At the PBEsol level, tetragonal ScLa2Y (I-4m2) shows an average volume per atom of 30.6 A^3/atom.
According to PET-OMat-S (machine-learned potential), tetragonal LuMgNO (P4/mmm) (remark: without LO-TO splitting) has a top zone-centre optical mode of 517 cm-1.
According to MACE-MPA-0 (machine-learned potential), rhombohedral Ba2FeAg (R3m) has a formation energy of 0.23 eV/atom.
According to r2SCAN, cubic HgTe (F-43m) has an average volume per atom of 35.5 A^3/atom. In experiments on it, the volume is 33.85 Å³/atom (diffraction).